Calculated properties

r²SCAN predicts that LiMgSeI in R3m has a me* of 0.26 m0.

r²SCAN predicts that Ruddlesden-Popper Rb3Cd2Cl7 has a volume of 30.1 Å³ per atom.

AM05 gives Co6ZnGaSi4 in P6/mmm a magnetization M of 0.06 μB per atom.

r2SCAN+D3(BJ) predicts that Ga2Te2S in Cc (remark: doubtful: it includes the strain energy of another functional's geometry) has an excess enthalpy over a mechanical mixture of I41md Ga2S3 and I41md Ga2Te3 of -26.09 meV atom⁻¹.

rVV10 gives ZrSn3S3Se5 in P3m1 a lowest optical phonon frequency at Γ (imaginary shown as negative) of 15.72 cm⁻¹.

vdW-DF3-opt2 predicts that rock-salt InSe in Fm-3m (+0.75% biaxial strain parallel to (001)) has a lowest optical phonon frequency at Γ (imaginary shown as negative) of 84.24 cm⁻¹.

GGA-PBEsol gives MnAl2Te4 in I-42m (+3.38% shear deformation between [001] and [110]) an ω_max(Γ) of the simulation cell of 359.7 cm⁻¹, a maximum local spin moment of 4.200 μB, an energy difference ΔE with respect to the unstrained lattice of 2.029 meV atom⁻¹ and a shearing stress (τ) of 0.635 GPa.

PBEsol+SOC gives PtIrCu2 in Fm-3m an average DOS within approximately ±0.2 eV of the Fermi level of 1.519 states/eV per atom.

r2SCAN-L gives Au2CuAl in P4/mmm a formation energy of -0.18 eV atom⁻¹.

r2SCAN+D3(BJ)-ATM gives Zr2GaN in P63/mmc an average DOS within approximately ±0.2 eV of the Fermi level of 0.311 states/eV per atom.

SG4 predicts that BaSrMgAs2 in Cmc21 (at p = 2 GPa) has a volume of 28.2 Å³ per atom.

TPSS gives NbNi in P4/mmm (on the lattice of NbPt) a magnetization M of 0.00 μB per atom.

GW (G0W0 from HSE06) gives chalcopyrite MgSiN2 a theoretical lowest direct bandgap of 5.428 eV. Experiment gives MgSiN2 (Pna21) a smallest direct gap of 6.35 eV (film, optical transmittance).

r²SCAN gives TiSi4C5 in I-4 a mass density of 3.362 g/cm3, a ⟨dNN⟩ of 1.902 Å, an a-axis length of 6.996 Å, a c-axis length of 4.445 Å and a ⟨d⟩ from the Ti site to its 4 NNs of 2.030 Å.

LDA (VWN)+SOC predicts that Ta2RuCu in Cmmm has an average DOS within approximately ±0.2 eV of the Fermi level of 0.745 states/eV per atom and a mean Fermi velocity ⟨vF⟩ of 4.632 10⁵ m/s.

HSE predicts that VGe2 in P6222 (on the lattice of TiGe2) (remark: doubtful; without LO-TO splitting) has a top zone-centre optical mode of 235 cm⁻¹.

LDA+U gives AuCrO2 in P63/mmc (remark: not the ground state) a volume of 11.7 Å³ per atom.

GGA-PBEsol predicts that ordered Nb3Mo0.5W1.5 in Amm2 has a volume of 16.6 Å³ per atom.

r²SCAN predicts that Ru2InSn in P4/mmm has a formation energy of -0.07 eV atom⁻¹.

HSE06+BSE gives CaZnF4 in I41/a a binding energy Eb of the lowest-energy direct exciton of 1.604 eV, an energy of the first bright exciton of 6.252 eV and a refractive index at 589 nm including excitonic effects of 1.528. When it is measured, the refractive index is 1.455 (at 589 nm, least principal value).

HSE predicts that MgZr2 in C2/m has an average DOS within approximately ±0.4 eV of the Fermi level of 0.486 states/eV per atom.

TM gives Ga2Sb in P63/mmc an average DOS within approximately ±0.4 eV of the Fermi level of 0.332 states/eV per atom.

HISS+SOC gives Cd4PbS3Te2 in R3m a theoretical band-gap energy of 0.98 eV.

GGA-PBEsol predicts that NaCa2TaO5 in Immm has a formation energy of -2.80 eV atom⁻¹.

HSE predicts that Rb2GeClBr3 in Immm (remark: without LO-TO splitting) has a top zone-centre optical mode of 124 cm⁻¹.

MACE-MPA-0 (machine-learned potential) gives Ba2SrMgS4 in P2/m (remark: without LO-TO splitting) a top zone-centre optical mode of 252 cm⁻¹.

GGA-PBEsol gives Ba2CdO3 in Immm (remark: without LO-TO splitting) a top zone-centre optical mode of 371 cm⁻¹.

GGA-PBEsol predicts that Mg2ZnAs2 in P3m1 has an a-axis length of 4.131 Å, a c-axis length of 6.694 Å, a mass density of 4.428 g/cm3 and a ⟨dNN⟩ of 2.608 Å.

r2SCAN+SOC predicts that Zr2Nb4C3 in P-3m1 has a volume of 15.0 Å³ per atom.

r2SCAN+rVV10 gives ordered SnW0.5Mo0.5Se4 in P3m1 a mass density of 6.909 g/cm3, a ⟨dNN⟩ of 2.634 Å, an a-axis length of 3.525 Å, a c-axis length of 25.66 Å and a ⟨d⟩ from the Se site to its 3 NNs of 2.635 Å.

r²SCAN gives V8Au in I4/mmm (+1% biaxial strain parallel to (001)) a volume of 13.8 Å³ per atom.

MS-B86bl predicts that BaNiZnAs2 in I-4m2 has an average DOS within approximately ±0.2 eV of the Fermi level of 0.586 states/eV per atom.